SrAgBi (P6_3/mmc) / GGA-PBEsol (remark: doubtful: it includes the strain energy of another functional's geometry) / E_form: -0.6 eV/atom
ReSTe (F-43m) / r2SCAN meta-GGA / volume: 22 Å³ per atom [experiment: volume 21.19 Å³/atom (diffraction)]
rutile MgF2 / PET-MAD-S 1.6 (machine-learned potential) / volume: 11 Å³ per atom [experiment: volume 10.88 Å³/atom (diffraction)]
CdIn2Se4 (Ama2) / PBE0@PBE / calculated band gap Eg: 2.0 eV [experiment: CdIn2Se4 (α, P-42m): band gap 1.55 eV (indirect, photoconductivity)]
YScBN3 (Imm2) / PBEsol0 / calculated direct gap Eg,dir: 2.463 eV
SnGe4SeTe4 (Cm), -3% biaxial strain in the (100) plane, other dimensions held / r2SCAN+rVV10 / avg. in-plane stress (+ = tension): -3.164 GPa
Sc2In (P6_3/mmc), -2.4% biaxial strain parallel to (10-10) / PET-OMAD-S (machine-learned potential) / strain energy: 9.866 meV/atom / avg. in-plane stress (+ = tension): -3.144 GPa
CrNiSe2 (P-3m1), at 7.5 GPa / GGA-PBEsol / average DOS within approximately ±0.2 eV of the Fermi level: 0.583 states/eV per atom / average electron speed at the Fermi level: 3.381 10⁵ m/s / spin polarisation in the vicinity of the Fermi level: 54.18 % / maximum site-projected spin moment: 2.551 Bohr magnetons
NbMoPt6 (P-6m2), -1% uniaxial strain along [0001] / GGA-PBEsol / average DOS within approximately ±0.2 eV of the Fermi level: 0.610 states/eV per atom / strain energy: 1.864 meV/atom / uniaxial stress (tension positive): -3.654 GPa
La2FeAlO6 (R-3), [1-100] axis strained by +2.4%, remaining dimensions unchanged / GGA-PBEsol (remark: doubtful) / effective mass of electrons: 2.19 mₑ
Nb2ZrN3 (P2/m), with the lattice vectors of Hf2ZrN3 / GGA-PBEsol / average DOS within approximately ±0.4 eV of the Fermi level: 0.445 states/eV per atom
ZrSiC2 (R3m), under 2.5 GPa pressure / GGA-PBEsol / volume: 13 Å³ per atom
Sc2In3AlN6 (Amm2) / WC / calculated band gap Eg: 1.2 eV
ordered Ge0.1Si0.9 (R3m), [1-100] axis strained uniaxially by +2% / GFN1-xTB (tight binding) / effective mass of electrons: 0.34 mₑ
NbPtSe4 (P2/m) / GFN1-xTB (tight binding) / bulk modulus B0: 67 GPa
ordered Hf0.25Ti0.75O2 (P2), +2.25% biaxial strain parallel to (001) / PET-OMAD-S (machine-learned potential) / strain energy: 10.50 meV/atom / avg. in-plane stress (+ = tension): 6.776 GPa